## ZrRuN2 in R-3m, No. 166, -1% biaxial strain in the (0001) plane
DFT (PBE) results
remark: without LO-TO splitting
maximum zone-center phonon frequency (no LO-TO splitting): 585 cm-1

## BaSnTi2O6 in Amm2, No. 38
DFT (PBEsol) results
formation enthalpy: -2.8 eV/atom

## cadmium(II) telluride
DFT (r2SCAN) results
Voigt–Reuss–Hill shear modulus: 14.47 GPa
E_VRH: 38.80 GPa
second-order elastic constant C11: 52.19 GPa
second-order elastic constant C12: 34.90 GPa
second-order elastic constant C44: 20.42 GPa
measured: shear modulus 13.9 GPa (polycrystal), Young's modulus 37 GPa (zincblende), C11 53.5 GPa (cubic), C12 36.8 GPa (cubic, single crystal), C44 20.18 GPa (single crystal, 300 K)

## WReO6, two-dimensional structure, -1% biaxial strain in its plane
DFT (PBEsol) results
remark: doubtful
mean nearest-neighbour (NN) spacing: 1.790 angstrom
minimum first-shell distance around O: 1.679 angstrom

## hexagonal Rb3Bi
DFT (r2SCAN) results
density: 3.903 g/cm3
mean nearest-neighbour (NN) spacing: 3.743 angstrom
a-axis lattice constant: 8.399 angstrom
unit-cell parameter c: 6.483 angstrom
average nearest-neighbor distance at the 12-coordinate Rb site: 4.157 angstrom
measured: a = 6.42, c = 11.46 Å (Na3As type); Rb3Bi (cubic): density 4.27 g/cm³ (X-ray density)

## TiGeSi2O8 in Immm, No. 71
rSCAN results
formation enthalpy: -2.7 eV/atom

## CoFe in C2/m, No. 12
DFT (r2SCAN) results
average DOS within approximately ±0.2 eV of the Fermi level: 0.503 states/eV per atom
near-E_F spin polarization: -48.66 %
maximum site-projected spin moment: 2.958 μ_B
measured: CoFe (CuZn type, Pm-3m): ordered moment 3 μB (for Fe, ordered state)

## HfMo5N6 in P-6m2, No. 187
PET-MAD-S 1.6 (machine-learned potential) results
remark: without LO-TO splitting
maximum zone-center phonon frequency (no LO-TO splitting): 654 cm-1